| crystal | symmetry | case | expt. | functional | remark | ΔHf [eV per atom] |
|---|---|---|---|---|---|---|
| Eu2O2(SO4) (europium oxysulfate) | C2/c | - | - | r2SCAN+D4 | - | -2.62 |
| C14 HfAl2 | P63/mmc | - | - | RPBE | - | -0.43 |
| CsCl-type YAu | - | - | - | PBE | - | -0.88 |
| Laves phase CsBi2 | Fd-3m | - | - | vdW-DF-cx | - | -0.42 |
| NbS2Cl2 | C2/m | - | - | revTPSS | it relaxed far from the starting structure | -1.10 |
| corundum-type Co4Nb2O9 | - | - | - | r²SCAN | - | -1.95 |
| GdPt | Pnma | - | formation enthalpy -218.6 kJ/mol (powder, direct synthesis calorimetry) | r2SCANh | - | -1.30 |
| marcasite-type RuP2 | Pnnm | - | - | PBE+D3 | - | -0.70 |
| Na2ZnGe2Se6 | I4/mcm | - | - | HSE06+D3 | - | -0.72 |
| Ba3InS4Cl | I4/mcm | - | - | HSEsol | - | -2.02 |
| marshite (copper(I) iodide) | - | on the r2SCAN+rVV10 structure | formation enthalpy -0.351 eV/atom (298.15 K) | RPA | - | -0.31 |
| cubic ZrO2 | Fm-3m | - | ZrO2 (phase not stated): formation enthalpy -1100.8 kJ/mol (298 K) | r2SCAN+D3 | - | -3.73 |